DFT results

DFT-r2SCAN predicts that MoNAs (Cmc2_1) has a theoretical band gap of 0.0 eV.

DFT (LDA) gives ordered SrSe0.5S2.5 (P1) (remark: doubtful: it includes the strain energy of another functional's geometry) a formation energy of -1.1 eV per atom.

DFT-HSE06 gives intermetallic La4Pd2Zn3Ag3 (Fmm2) a density of states within about 0.4 eV of the Fermi level of 0.587 states/eV per atom.

MACE-MPA-0 (machine-learned potential) gives intermetallic LaCo3Pd2 (Cmmm) (-3% uniaxial strain along [010], other dimensions held) (remark: without LO-TO splitting) a highest zone-center phonon frequency of 246 cm⁻¹.

DFT-PBEsol gives niobium tungsten ruthenium carbide (NbW3RuC5) (P3m1) a formation energy of -0.1 eV per atom.

DFT-PBEsol gives magnesium mercury zinc telluride (Mg2HgZn2Te5) (R3m) a volume of 31 Å³ per atom.

DFT-HSE06 predicts that ordered Mg0.5Zn0.5Hf2 (P4/mmm) has a theoretical band gap of 0.0 eV.

DFT-HSE06 predicts that V4ZnC2Sb (P-6m2) has a density of states within about 0.2 eV of the Fermi level of 0.594 states/eV per atom.

vdW-DF-cx gives intermetallic IrRe3 (Pm-3m) a formation energy of -0.1 eV per atom.

OFR2 gives rock-salt indium(II) telluride a volume of 29 Å³ per atom. In the lab, InTe (Fm-3m) shows a volume of 29.22 Å³/atom (diffraction).

DFT-r2SCAN gives intermetallic Ta3Pd2 (I4/mmm) a lowest optical phonon at the zone centre (negative if imaginary) of 100.5 cm⁻¹.

DFT-HSE06 predicts that intermetallic FeIr2Cd3 (P4/mmm) (on the lattice of FeIr2Al3) has a net magnetic moment of 0.5 μB per atom.

r²SCAN+D3(BJ) predicts that orthorhombic silicon(IV) selenide (Ibam) (at 1 GPa) has a lowest optical phonon at the zone centre (negative if imaginary) of 63.42 cm⁻¹, a mean lattice thermal conductivity at 300 K of 6.353 W/(m K) and a mean lattice thermal conductivity at 300 K with a single isotope of each element of 6.670 W/(m K).

DFT-r2SCAN gives intermetallic Ca3Ag2Cu (Cmmm) a formation energy of -0.2 eV per atom.

AM05 predicts that Sr6Ca2N4Se (R3m) (+1.6% biaxial strain in the (0001) plane) has a theoretical band gap of 0.5 eV.

LAK predicts that calcium copper germanide (CaCu2Ge2) (I4/mmm) has a formation energy of -0.3 eV per atom.

DFT-PBEsol predicts that intermetallic NiCu3 (P4/mmm) has a resistivity times mean free path, ρλ (in the basal plane) of 6.549 10⁻¹⁶ Ω m², a resistivity times mean free path, ρλ (along c) of 8.255 10⁻¹⁶ Ω m² and an energy relative to the I4/mmm structure of -0.12 meV/atom.

MEAM (force field) predicts that A15 Ti3Pt has a lowest optical phonon at the zone centre (negative if imaginary) of 106.4 cm⁻¹.

DFT-PBEsol gives Ba2Zn4AlGaGe2 (Amm2) a density of states within about 0.2 eV of the Fermi level of 0.366 states/eV per atom, a shear modulus (Hill average) of 39.17 GPa, a Young's modulus (Hill average) of 96.16 GPa, a Poisson's ratio (Hill average) of 0.228, a longitudinal speed of sound in a polycrystal of 4.259 km/s and a transverse speed of sound in a polycrystal of 2.530 km/s.

DFT-r2SCAN gives Cs2CaCl2I2 (I4/mmm) a lattice constant a of 5.486 Å, a lattice constant c of 19.16 Å, a density of 3.633 g/cm³, a mean distance to the nearest neighbour of 3.138 Å, a shortest distance from Cs to its first shell of neighbours of 3.733 Å and a longest distance from Cs to its first shell of neighbours of 3.926 Å.

DFT-HSE06 gives intermetallic MnIr2Al3 (P4/mmm) (remark: doubtful: it relaxed to a cell whose proportions differ from the given one's by over 8%) a volume of 14 Å³ per atom.

DFT-PBEsol gives MgHfZrPd (P4mm) (remark: doubtful: it relaxed to a cell whose proportions differ from the given one's by over 8%) a density of states within about 0.4 eV of the Fermi level of 0.591 states/eV per atom.

DFT-PBEsol gives magnesium selenide (R3m) (+1% uniaxial strain along [1-100]) an energy relative to the unstrained cell of 0.339 meV/atom and a uniaxial stress, positive in tension of 0.420 GPa.

MACE-MPA-0 (machine-learned potential) predicts that InGeO3 (P-31m) has a volume of 15 Å³ per atom.